Computed values

| Crystal | Symmetry | Functional | r²SCAN bandgap including SOC [eV] | experimental value |
|---|---|---|---|---|
| Na5AuO2(CO3) | Pmm2 | r2SCAN + SOC | 2.03 | - |
| La2ZnTiO6 | R-3 | r2SCAN + SOC | 3.45 | La2ZnTiO6 (P21/c): band gap = 3.9 eV (powder, diffuse reflectance) |
| Sr2AcPaAs4 | P2/m, No. 10 | r2SCAN + SOC | 0.52 | - |
| Ba2SnS3F2 | Pnma, No. 62 | r2SCAN + SOC | 2.75 | Ba2SnS3F2 (orthorhombic): band gap = 3.21 eV (powder) |